First-principles data

formula & symmetry & system & method & result & measured \\
\hline
PbGeSi6 & P3m1, no. 156 & - & GFN1-xTB (tight binding) & bulk modulus B 65 GPa & - \\
SnSiGe2 & P3m1, no. 156 & +1% (0001) biaxial strain & PBE & mean atomic volume 26 Å^3/atom & - \\
1T-iridium ditelluride & - & - & rVV10 & density 9.547 g/cm³; avg. NN distance rNN 2.709 Å; a-axis lattice constant 4.017 Å; c-axis length 5.568 Å; mean distance between the iridium site and the 6 closest atoms 2.709 Å & density 10.3 g/cm³ (X-ray density), a = 3.93 Å (CdI2 type) \\
GeSiO4 & Cmmm & -2.4% uniaxial strain along [001] & PBEsol & mean atomic volume 9 Å^3/atom & - \\
MnFeCo2 & Cmm2, no. 35 & - & MEAM (force field) & bulk modulus B 186 GPa & - \\
HfTiO4 & Pmmn & - & PBE & a-axis lattice constant 3.465 Å; unit cell dimension b 3.537 Å; c-axis length 10.48 Å; density 7.506 g/cm³; avg. NN distance rNN 1.981 Å; minimum distance from Ti to its nearest neighbors 1.940 Å & HfTiO4 (Pbcn): density 7.21 g/cm³ \\
cadmium metastannate (CdSnO3) & R32, no. 155 & - & MACE-MPA-0 (machine-learned potential) & C44 45.90 GPa; νH 0.346; isotropic aggregate VP 5.388 km s⁻¹; isotropic aggregate VS 2.612 km s⁻¹; Debye temperature from elastic constants 368.2 K & CdSnO3 (perovskite structure, Pnma): longitudinal speed of sound 6.33 km/s (polycrystal), transverse speed of sound 3.38 km/s (polycrystal) \\
CuBiOTe & P4/nmm, no. 129 & -1% (001) biaxial strain & PBE & strain along the (001) plane normal 1.080 % & - \\
Pb3Sn2TiO9 & Pm, no. 6 & +1.6% (001) biaxial strain & PBEsol & theoretical bandgap energy 1.6 eV & - \\
GeSnO2 & P21/m, no. 11 & - & LDA & mean atomic volume 15 Å^3/atom & - \\
Zr2N2ClBr & Pmm2, no. 25 & constrained to the Ti2N2ClBr lattice & PET-OMat-S+D3(BJ) (machine-learned potential) & lowest optical phonon frequency at Γ (imaginary shown as negative) 47.28 cm^-1 & - \\
cubic SrHfO3 & Pm-3m & - & LDA & theoretical smallest direct gap 3.883 eV & SrHfO3 (Pnma): band gap 6.1 eV (film, spectroscopic ellipsometry) \\
ZrMoP2 & Imm2, no. 44 & under uniaxial strain of +1.5% in the [001] direction & PBEsol & a-axis lattice constant 3.234 Å; unit cell dimension b 3.389 Å; c-axis length 11.72 Å; density 6.442 g/cm³; avg. NN distance rNN 2.495 Å; minimum distance from P to its nearest neighbors 2.436 Å & - \\
alpha-cristobalite germania & P41212, no. 92 & - & GW (G0W0@PBE) & theoretical bandgap energy 6.0 eV & GeO2 (rutile, P42/mnm): band gap 4.68 eV (10 K, optical absorption) \\
ZrReS3Te & P3m1 & -1.2% biaxial strain in the (0001) plane & PBE+D3(BJ) & mean atomic volume 20 Å^3/atom & - \\
In2SeS & P-6m2, no. 187 & - & PBE+D3(BJ) & C13 12.83 GPa; C33 37.52 GPa; C44 9.15 GPa; νH 0.275 & - \\
Mg2GaAl3O8 & Cm & - & mBJ & hole effective mass (harmonic mean over directions) 1.792 m_0 & - \\
Li2SrNb2O7 & I4/mmm, no. 139 & +3% (001) biaxial strain & PBEsol & mean atomic volume 12 Å^3/atom & unstrained Li2SrNb2O7 (I4/mmm): volume 11.76 Å³/atom (diffraction) \\
Zn2HfSnO6 & R3, no. 146 & - & r2SCAN+rVV10 & electron effective mass m* 0.31 m_0 & - \\
Ti4IrAu3 & P4/mmm, no. 123 & - & MACE-MPA-0 (machine-learned potential) & heat of formation -0.4 eV/atom & - \\
La3YMn4Si4 & P4mm, no. 99 & - & PBE & a-axis lattice constant 3.975 Å; c-axis length 15.53 Å & - \\
Ag5CuSn2 & Pm, no. 6 & +2.4% (001) biaxial strain & PBEsol & density of electronic states g(E) within roughly 0.2 eV on either side of the Fermi level 0.277 states/eV per atom; strain energy 6.192 meV per atom; average in-plane normal stress (+ tensile, − compressive) 2.404 GPa & - \\
NaFe4V3O12 & P-1, no. 2 & - & PBE+U & a-axis lattice constant 5.975 Å; unit cell dimension b 6.679 Å; c-axis length 6.685 Å & - \\
TiNiGe & Pnma & +2.4% biaxial strain in the (010) plane, other dimensions held & BLYP & strain energy 16.24 meV per atom; average in-plane normal stress (+ tensile, − compressive) 6.902 GPa & - \\